Benchmark for C8H10FeN4O6S2 (P-1)

Volume: calculated: r2SCAN+rVV10 9.76 Å³/atom | experiment: 10.16 Å³/atom (300 K, diffraction)